Calculated properties

formula & space group & system & method & remark & result & expt. \\
\hline
Ni5Ag & Cmmm & - & PBEsol+SOC & - & DOS near E$_F$ (about ±0.2 eV) 1.747 states/eV per atom; maximum site-projected spin moment 0.581 Bohr magnetons; maximum absolute site-resolved orbital moment m$_{orb}$ 0.057 Bohr magnetons & - \\
AuPd$_2$In & P4/mmm, tetragonal & - & DFT (PBEsol) & - & DOS near E$_F$ (about ±0.2 eV) 0.186 states/eV per atom; average Fermi velocity 6.379 10⁵ m/s; Hill shear modulus 63.24 GPa; Hill-averaged Young's modulus 168.5 GPa; C11 230.6 GPa; C12 126.7 GPa & - \\
Hf$_2$TiNbN$_4$ & P3m1, trigonal & - & DFT (PBEsol) & - & DOS near E$_F$ (about ±0.2 eV) 0.382 states/eV per atom; Hill shear modulus 163.1 GPa; Hill-averaged Young's modulus 412.5 GPa; C11 548.5 GPa; C12 162.5 GPa; C13 154.8 GPa & - \\
Fe$_2$AlB$_2$ & Cmmm, orthorhombic & - & DFT-LDA & - & DOS near E$_F$ (about ±0.2 eV) 0.603 states/eV per atom; electron spin polarization in an energy window around E$_F$ -14.49 %; maximum site-projected spin moment 1.161 Bohr magnetons & ordered moment 1.4 μB (orthorhombic AlFe2B2 type, for Fe, neutron powder diffraction) \\
Sr$_2$PtZn & R3m, rhombohedral & - & HSEsol & - & DOS near E$_F$ (about ±0.2 eV) 0.507 states/eV per atom; average Fermi velocity 5.854 10⁵ m/s & - \\
YAg3P & P4mm & on the lattice of YPt3P & DFT (PBEsol) & - & DOS near E$_F$ (about ±0.2 eV) 0.373 states/eV per atom; direction-averaged Drude plasma frequency 4.550 eV; unscreened plasma energy in the basal plane 4.421 eV; Drude plasma energy ħω_p along the c axis 4.797 eV; directionally averaged resistivity–mean free path product 15.71 10⁻¹⁶ Ω m²; basal-plane ρλ 14.93 10⁻¹⁶ Ω m² & - \\
orthorhombic NiGe & Pnma & +1% uniaxial strain along [001] & DFT-LDA & - & DOS near E$_F$ (about ±0.2 eV) 0.305 states/eV per atom; strain energy E$_s$ 0.571 meV per atom; uniaxial tensile stress (negative in compression) 1.306 GPa & - \\
PtPdIn & C2/m, monoclinic & +3.6% [010]/[001] shear strain & v2-sregTM & - & DOS near E$_F$ (about ±0.2 eV) 0.326 states/eV per atom & - \\
CZTS (Cu$_2$ZnSnS$_4$) & P-42m, tetragonal & biaxially strained by -2.4% in the (001) plane & DFT (PBEsol) & - & DOS near E$_F$ (about ±0.2 eV) 0.064 states/eV per atom; strain energy E$_s$ 6.363 meV per atom; direction-averaged in-plane stress σ$_{ip}$ (positive for tension) -2.231 GPa & - \\
In2GaTe3 & P-3m1 & -1% biaxial strain in the (0001) plane & r2SCAN meta-GGA & - & DOS near E$_F$ (about ±0.2 eV) 0.386 states/eV per atom; direction-averaged Drude plasma frequency 5.392 eV; unscreened plasma energy in the basal plane 5.365 eV; directionally averaged resistivity–mean free path product 15.39 10⁻¹⁶ Ω m²; basal-plane ρλ 15.40 10⁻¹⁶ Ω m²; ρλ product along [001] 15.37 10⁻¹⁶ Ω m² & - \\
Gd$_3$As$_2$Bi & P-3m1, trigonal & - & DFT (PBEsol) & - & DOS near E$_F$ (about ±0.2 eV) 0.258 states/eV per atom; electron spin polarization in an energy window around E$_F$ 6.42 %; Hill shear modulus 39.50 GPa; Hill-averaged Young's modulus 99.66 GPa; C11 116.3 GPa; C12 36.04 GPa & - \\
LuRhAu$_2$ & P4/mmm, tetragonal & with the lattice vectors of ScRhAu$_2$ & r2SCAN meta-GGA & - & DOS near E$_F$ (about ±0.2 eV) 0.133 states/eV per atom & - \\
Sn$_4$Si$_3$C & P3m1, trigonal & biaxially strained by +2.25% in the (0001) plane, cell otherwise fixed & GAM & - & DOS near E$_F$ (about ±0.2 eV) 0.088 states/eV per atom; strain energy E$_s$ 10.50 meV per atom; direction-averaged in-plane stress σ$_{ip}$ (positive for tension) 3.032 GPa & - \\
PtO$_2$F & C222$_1$, orthorhombic & - & TM & - & DOS near E$_F$ (about ±0.2 eV) 0.727 states/eV per atom & - \\
LaAg$_2$Al & Fm-3m, cubic & - & optB88-vdW & - & DOS near E$_F$ (about ±0.2 eV) 0.474 states/eV per atom; average Fermi velocity 5.317 10⁵ m/s & - \\
VIr5 & Cmmm & - & DFT (PBEsol) & - & DOS near E$_F$ (about ±0.2 eV) 0.651 states/eV per atom; Hill shear modulus 229.8 GPa; Hill-averaged Young's modulus 569.3 GPa; polycrystalline Poisson's ratio ν (Hill average) 0.239; longitudinal sound velocity v$_l$ (polycrystalline) 5.741 km/s; speed of sound (shear waves, polycrystal) 3.363 km/s & - \\
CuGeAsTe & R3m & - & DFT-LDA & - & DOS near E$_F$ (about ±0.2 eV) 0.288 states/eV per atom; average Fermi velocity 4.593 10⁵ m/s; Hill shear modulus 19.39 GPa; Hill-averaged Young's modulus 53.06 GPa; C11 88.76 GPa; C12 64.39 GPa & - \\
LaScIn$_4$ & P6/mmm, hexagonal & - & HSE06 hybrid DFT & doubtful & DOS near E$_F$ (about ±0.2 eV) 0.358 states/eV per atom & - \\
ordered WSi$_{0.75}$Ge$_{0.25}$ & C2/m, monoclinic & - & OFR2 & - & DOS near E$_F$ (about ±0.2 eV) 0.575 states/eV per atom & - \\
ZnSc$_2$In & Cmcm, orthorhombic & - & WC & doubtful: the cells may differ in a second way, such as a distortion that only some of them made, so their differences needn't come from the stated change & DOS near E$_F$ (about ±0.2 eV) 0.816 states/eV per atom & - \\
Ti$_2$NbMg & P4/mmm, tetragonal & - & WC & - & DOS near E$_F$ (about ±0.2 eV) 1.277 states/eV per atom; average Fermi velocity 2.600 10⁵ m/s & - \\
RuRh2 & I4/mmm & - & LDA+SOC & - & DOS near E$_F$ (about ±0.2 eV) 1.014 states/eV per atom; average Fermi velocity 5.126 10⁵ m/s & - \\
TaNbGe & Fmmm, orthorhombic & +2% [001] uniaxial strain & DFT-LDA & - & DOS near E$_F$ (about ±0.2 eV) 0.675 states/eV per atom; strain energy E$_s$ 5.518 meV per atom; uniaxial tensile stress (negative in compression) 5.129 GPa & - \\
BaSrAgGe & R3m, rhombohedral & - & r2SCAN meta-GGA & - & DOS near E$_F$ (about ±0.2 eV) 0.713 states/eV per atom; average Fermi velocity 2.818 10⁵ m/s; direction-averaged Drude plasma frequency 2.171 eV; unscreened plasma energy in the basal plane 2.593 eV; Drude plasma energy ħω_p along the c axis 0.830 eV; directionally averaged resistivity–mean free path product 34.26 10⁻¹⁶ Ω m² & - \\
Mo3B4 & Immm & - & HSE06 hybrid DFT & - & DOS near E$_F$ (about ±0.2 eV) 0.337 states/eV per atom & - \\
CaMgZnAl & F-43m & at 4.5 GPa & DFT (PBEsol) & - & DOS near E$_F$ (about ±0.2 eV) 0.287 states/eV per atom; average Fermi velocity 9.354 10⁵ m/s & - \\
YPtAs & P6$_3$mc, hexagonal & - & mBEEF & - & DOS near E$_F$ (about ±0.2 eV) 0.342 states/eV per atom & - \\
Mn$_2$CoGe & F-43m, cubic & -1.5% [001] uniaxial strain & r2SCAN meta-GGA & - & DOS near E$_F$ (about ±0.2 eV) 0.451 states/eV per atom; average Fermi velocity 4.262 10⁵ m/s; electron spin polarization in an energy window around E$_F$ -17.54 %; maximum site-projected spin moment 3.839 Bohr magnetons; strain energy E$_s$ 0.164 meV per atom; uniaxial tensile stress (negative in compression) -0.145 GPa & - \\
CuSnBi & P63mc & at 4 GPa & WC & - & DOS near E$_F$ (about ±0.2 eV) 0.431 states/eV per atom & - \\
Sc$_3$ZrCu$_2$ & P4/mmm, tetragonal & biaxially strained by +2.4% in the (001) plane & LDA (VWN) & - & DOS near E$_F$ (about ±0.2 eV) 0.962 states/eV per atom & - \\
TaRuRhGa & F-43m, cubic & with the lattice vectors of ZrRuRhGa & TPSS & - & DOS near E$_F$ (about ±0.2 eV) 0.994 states/eV per atom; average Fermi velocity 2.323 10⁵ m/s & - \\
Ca2Tl3Al & Cm & - & HSE06 hybrid DFT & - & DOS near E$_F$ (about ±0.2 eV) 0.376 states/eV per atom & - \\